crystal; symmetry; theory; remark; result; expt.
BeTe; F4̄3m; vdW-DF-cx; -; atomic volume 22 A^3/atom; -
tetragonal GaAgS₂; -; HSE06; -; calculated E_gap 2.2 eV; band gap = 2.73 eV (chalcopyrite, 300 K)
pyrochlore Ti₂Yb₂O₇; -; HSE06+D3; -; bulk modulus B_0 221 GPa; bulk modulus = 219 GPa (high-pressure X-ray diffraction)
Eu₃S₄; I4̄3d; HSEsol; -; calculated E_gap 0.0 eV; optical gap = 1.7 eV (Th3P4 type, optical absorption edge)
Ni₂SiO₄ spinel; -; AM05; -; bulk modulus B_0 216 GPa; bulk modulus = 227 GPa (spinel, isothermal, K' fixed at 4)
CrS; C2/c; PBE0; -; calculated E_gap 2.7 eV; -
LuCd₄O₁₀B₃; Cm; r2SCAN+D3; -; "cell length a 7.900 Å; length of lattice vector b 15.666 Å; c-axis length 3.429 Å; angle between the a and c axes 99.59 deg"; -
monoclinic Ga₂Se₃; -; HSE06+D3; -; atomic volume 24 A^3/atom; volume = 24.56 Å³/atom (diffraction)
CdCs₂Ge₃Se₈; P2₁2₁2₁; PBE0; -; calculated minimum direct energy gap 3.33 eV; band gap = 2.49 eV (orthorhombic)
B2 AgY; -; revPBE+D3; -; cell length a 3.576 Å; a = 3.62 Å (CsCl type, 298 K)
double perovskite WCoBa₂O₆; -; HSE06; -; calculated minimum direct energy gap 3.53 eV; -
CoBr₂; P3̄m1; B3LYP; it relaxed far from the starting structure; high-frequency dielectric constant ε_∞ 2.81; -
L12 Pt₃Tm; -; LAK; -; cell length a 4.119 Å; a = 4.042 Å (ordered Cu3Au type)
reedmergnerite (NaSi₃BO₈); -; vdW-DF-cx; -; "single-crystal elastic constant C33 110 GPa; single-crystal elastic constant C44 54.7 GPa; single-crystal elastic constant C66 35.3 GPa"; -
langasite-type TaGa₃Ca₃Si₂O₁₄; -; revTPSS; -; "modulus of elasticity in shear (isotropic) 36.0 GPa; aggregate Young's modulus 97.0 GPa; Poisson's ratio (polycrystalline average) 0.347; single-crystal elastic constant C11 149 GPa; single-crystal elastic constant C12 74.5 GPa; single-crystal elastic constant C13 75.5 GPa"; C11 = 156.4 GPa (296 K, at constant electric field), C12 = 74.6 GPa (296 K, at constant electric field), C13 = 85.5 GPa (impedance and pulse-echo)
orthorhombic Bi₂S₃; -; r2SCANh; -; bulk modulus B_0 28 GPa; bulk modulus = 38.9 GPa (powder, pressure-volume equation of state)
L12 Pt₃Lu; Pm3̄m; HSE06; -; cell length a 4.051 Å; a = 4.027 Å (X-ray powder diffraction)
layered VLiO₂; R3̄m; PBE0; -; atomic volume 9 A^3/atom; -
Co3S4; Fd-3m; r2SCAN0; in its own antiferromagnetic order; net spin moment 0.0 Bohr magnetons per atom; -
body-centered cubic Ta; -; RPBE; -; "modulus of elasticity in shear (isotropic) 63.1 GPa; aggregate Young's modulus 170 GPa; Poisson's ratio (polycrystalline average) 0.349; single-crystal elastic constant C11 253 GPa; single-crystal elastic constant C12 156 GPa; single-crystal elastic constant C13 156 GPa"; shear modulus = 69 GPa (annealed), Young's modulus = 185 GPa (annealed), Poisson's ratio = 0.34 (polycrystal, 295 K), C11 = 260.2 GPa (bcc, 298 K), C12 = 154.46 GPa (cubic, single crystal, 298 K)
zinc-blende BP; -; B3LYP; -; E_f -0.5 eV per atom; formation enthalpy = -29 kcal/mol (cubic, 295 K, from violet phosphorus)
frankdicksonite (BaF₂); -; HSEsol; -; calculated minimum direct energy gap 8.96 eV; smallest direct gap = 11.0 eV (far-UV reflectance)
β-Na₂S₂; -; r2SCAN+D3; -; atomic volume 21 A^3/atom; Na2S2 (R-3m): volume = 26.23 Å³/atom (diffraction)
CuSiO3·H2O; R-3; vdW-DF2; -; "cell length a 14.933 Å; c-axis length 7.968 Å"; a = 14.61, c = 7.8 Å (dioptase (phenacite type))